{"formula": "Pd4SiGe3", "sg": "Pm", "case": "at 5 GPa", "xc": "PBEsol", "V/N [Å³/atom]": 15.0}
{"formula": "GeSiO4", "sg": "C2, No. 5", "case": "-0.5% uniaxial strain along [001]", "xc": "PBE+D3(BJ)", "V/N [Å³/atom]": 15.3}
{"formula": "SnSrO3", "sg": "P4/mbm, No. 127", "xc": "rigid-ion Morse (force field)", "V/N [Å³/atom]": 13.4, "experiment": "SnSrO3 (Pnma): volume 13.07 Å³/atom (diffraction)"}
{"formula": "Hf", "sg": "Fm-3m", "xc": "PBE", "V/N [Å³/atom]": 22.5, "experiment": "Hf (P63/mmc): volume 22.35 Å³/atom (diffraction)"}
{"formula": "LiNiP2O7", "sg": "C2", "case": "+1.6% biaxial strain in the (100) plane", "xc": "PBEsol", "V/N [Å³/atom]": 10.1}
{"formula": "Sn3VTi5", "sg": "P63/mcm, No. 193", "xc": "PBE", "V/N [Å³/atom]": 18.1}
{"formula": "SiPCl", "sg": "P1, No. 1", "case": "+1.6% uniaxial strain along [001]", "xc": "PBE+D3(BJ)", "remark": "doubtful: it relaxed to a cell whose proportions differ from the given one's by over 8%", "V/N [Å³/atom]": 25.7}
{"formula": "CuIn", "sg": "Pm-3m", "xc": "AM05", "V/N [Å³/atom]": 16.9}